* Y3Sc2Al3O12 (Ia-3d): DFT-PBEsol lattice constant a 12.290 Å [experiment: a = 12.271 Å (garnet)]
* GdAgGe (P-62m): DFT-r2SCAN lattice constant a 7.190 Å, lattice constant c 4.241 Å [experiment: a = 7.17, c = 4.241 Å (hexagonal ZrNiAl-type, single crystal, 300 K, powder XRD)]
* HfAu2 (I4/mmm): DFT-HSE06 lattice constant a 3.586 Å, lattice constant c 8.539 Å [experiment: a = 3.52 Å (MoSi2 type)]
* B2 MgAg (Pm-3m): OFR2 lattice constant a 3.273 Å [experiment: a = 3.31 Å (β', powder, 295 K, slightly Ag-rich, 17.34 wt% Mg, X-ray diffraction)]
* Ca5(PO4)3F (P63/m): DFT-HSE06 lattice constant a 9.417 Å, lattice constant c 6.868 Å [experiment: a = 9.368, c = 6.89 Å (apatite, natural green apatite, 0.57 wt% CO2, minor rare earths)]
* Rh2Si (Pnma): optB88-vdW lattice constant a 5.529 Å, lattice constant b 3.963 Å, lattice constant c 7.406 Å [experiment: a = 5.41, b = 3.93, c = 7.38 Å (X-ray diffraction, on the paper's own axes)]
* molybdenum pentafluoride (MoF5) (C2/m): r2SCAN0 lattice constant a 9.622 Å, lattice constant b 14.225 Å, lattice constant c 5.227 Å, cell angle β 95.37 degrees [experiment: a = 9.472, b = 14.12, c = 5.086 Å (single crystal, 100 K, single-crystal XRD, on the paper's own axes)]
* PbCl2-type ThS2 (Pnma): DFT-HSE06 lattice constant a 7.256 Å, lattice constant b 4.284 Å, lattice constant c 8.607 Å [experiment: a = 7.263, b = 4.267, c = 8.617 Å (diffraction, on the paper's own axes)]
* LiOH (P4/nmm): BEEF-vdW lattice constant a 3.586 Å, lattice constant c 4.717 Å [experiment: a = 3.549, c = 4.334 Å (tetragonal, single crystal, single-crystal neutron diffraction)]
* zinc bromide (ZnBr2) (I41/acd): OFR2 lattice constant a 11.319 Å, lattice constant c 21.612 Å [experiment: a = 11.389, c = 21.773 Å (diffraction)]
* fluorite-type terbium dioxide, 4f electrons treated as valence: BLYP lattice constant a 5.384 Å [experiment: a = 5.22 Å (fluorite type)]
* ruthenium sesquisilicide (Ru2Si3) (Pbcn): DFT (LDA) lattice constant a 10.965 Å, lattice constant b 8.885 Å, lattice constant c 5.488 Å [experiment: a = 10.991, b = 8.905, c = 5.495 Å (diffraction, on the paper's own axes)]